Simulation summary

| Formula | Space group | System | experiment | Theory | Result |
|---|---|---|---|---|---|
| In4AlPAs4 | Cm, no. 8 | - | - | r2SCAN | cell parameter a 14.02 angstrom; lattice constant b 4.219 angstrom; lattice parameter c 10.36 angstrom; density ρ 5.092 g/cc; average distance from each atom to its closest neighbor 2.547 angstrom; angle β between the conventional lattice vectors a and c 119.6 ° |
| MnP-type PdSn | - | uniaxially strained by -0.75% along [100] | PdSn (oP8, Pnma): a = 6.13 Å (on the paper's own axes) | r2SCAN | cell parameter a 6.104 angstrom; lattice constant b 3.935 angstrom; lattice parameter c 6.496 angstrom; density ρ 9.584 g/cc; average distance from each atom to its closest neighbor 2.665 angstrom; shortest Sn nearest-neighbour distance 2.665 angstrom |
| SrPbH2O2ClBr | P3m1, no. 156 | - | - | HSE06 | cell parameter a 4.200 angstrom; lattice parameter c 10.30 angstrom; density ρ 4.686 g/cc; average distance from each atom to its closest neighbor 1.829 angstrom; shortest Pb nearest-neighbour distance 2.516 angstrom; longest Pb–neighbour distance in the first coordination sphere 2.516 angstrom |
| C22H10Cl4N2 | P-1 | at 3 GPa | - | HSE06+D3 | cell parameter a 6.820 angstrom; lattice constant b 8.280 angstrom; lattice parameter c 8.436 angstrom; density ρ 1.824 g/cc; average distance from each atom to its closest neighbor 1.233 angstrom; shortest C nearest-neighbour distance 1.080 angstrom |
| Ba2UP2O10 | C2/m, no. 12 | +0.75% equibiaxial strain in (100) | Ba2UP2O10 (C2/m): a = 12.602, b = 5.388, c = 6.953 Å (293 K, X-ray diffraction, on the paper's own axes) | HSE06 | cell parameter a 12.56 angstrom; lattice constant b 5.545 angstrom; lattice parameter c 7.095 angstrom; density ρ 5.065 g/cc; average distance from each atom to its closest neighbor 1.729 angstrom; shortest Ba nearest-neighbour distance 2.646 angstrom |
| Mg3Hg4Se2Te5 | R3m, no. 160 | - | - | HSE06 | cell parameter a 4.524 angstrom; lattice parameter c 77.08 angstrom; density ρ 6.095 g/cc; average distance from each atom to its closest neighbor 2.737 angstrom; shortest Mg nearest-neighbour distance 2.583 angstrom; longest Mg–neighbour distance in the first coordination sphere 2.809 angstrom |
| C18H24N2O4 | P-1, no. 2 | under 2 GPa | C18H24N2O4 (P-1): a = 5.226, b = 6.893, c = 12.162 Å (single crystal, 93 K, single-crystal X-ray diffraction, on the paper's own axes) | HSE06+D3 | cell parameter a 4.841 angstrom; lattice constant b 6.673 angstrom; lattice parameter c 11.65 angstrom; density ρ 1.491 g/cc; average distance from each atom to its closest neighbor 1.125 angstrom; shortest O nearest-neighbour distance 1.015 angstrom |
| γ''-NbNi3 | I4/mmm, no. 139 | uniaxially strained by -1% along [001] | unstrained NbNi3 (γ'' (body-centred tetragonal), I4/mmm): a = 3.624, c = 7.406 Å | r2SCAN | cell parameter a 3.618 angstrom; lattice parameter c 7.344 angstrom; density ρ 9.294 g/cc; average distance from each atom to its closest neighbor 2.558 angstrom; shortest Ni nearest-neighbour distance 2.558 angstrom; longest Ni–neighbour distance in the first coordination sphere 2.577 angstrom |
| Ni2AgCu5 | Pmm2, no. 25 | - | - | r2SCAN | cell parameter a 2.599 angstrom; lattice constant b 3.484 angstrom; lattice parameter c 10.51 angstrom; density ρ 9.480 g/cc; average distance from each atom to its closest neighbor 2.498 angstrom; shortest Ag nearest-neighbour distance 2.599 angstrom |
| PbMnZnF6 | P312, no. 149 | - | - | PBEsol | cell parameter a 5.456 angstrom; lattice parameter c 5.182 angstrom; density ρ 5.487 g/cc; average distance from each atom to its closest neighbor 2.097 angstrom |
| HfAlGe | Cmcm, no. 63 | -1.5% equibiaxial strain in (001) | - | r2SCAN | cell parameter a 3.784 angstrom; lattice constant b 14.23 angstrom; lattice parameter c 3.876 angstrom; density ρ 8.851 g/cc; average distance from each atom to its closest neighbor 2.717 angstrom; shortest Hf nearest-neighbour distance 2.721 angstrom |
| LaRh2P | Cmmm, no. 65 | - | - | PBEsol | cell parameter a 3.974 angstrom; lattice constant b 17.91 angstrom; lattice parameter c 4.013 angstrom; density ρ 8.737 g/cc; average distance from each atom to its closest neighbor 2.498 angstrom |
| C6H6AlIO2 | P-1 | - | - | HSE06+D3 | cell parameter a 5.269 angstrom; lattice constant b 7.722 angstrom; lattice parameter c 10.18 angstrom; density ρ 2.203 g/cc; average distance from each atom to its closest neighbor 1.200 angstrom; shortest Al nearest-neighbour distance 1.704 angstrom |
| CaZn | Pnma, no. 62 | - | CaZn (CrB type, Cmcm): density 3.23 g/cm³ (X-ray density, X-ray diffraction) | r2SCAN | cell parameter a 7.987 angstrom; lattice constant b 4.445 angstrom; lattice parameter c 5.916 angstrom; density ρ 3.335 g/cc; average distance from each atom to its closest neighbor 2.830 angstrom |
| CrTi2HfN4 | R3m, no. 160 | under 8 GPa | - | PBEsol | cell parameter a 3.018 angstrom; lattice parameter c 28.46 angstrom; density ρ 8.481 g/cc; average distance from each atom to its closest neighbor 2.091 angstrom; shortest Ti nearest-neighbour distance 2.094 angstrom; longest Ti–neighbour distance in the first coordination sphere 2.117 angstrom |
| SnS (tin(II) sulfide) | P63/mmc, no. 194 | - | SnS (orthorhombic, Pnma): density 5.08 g/cm³ | r2SCAN | cell parameter a 3.973 angstrom; lattice parameter c 7.284 angstrom; density ρ 5.028 g/cc; average distance from each atom to its closest neighbor 2.929 angstrom |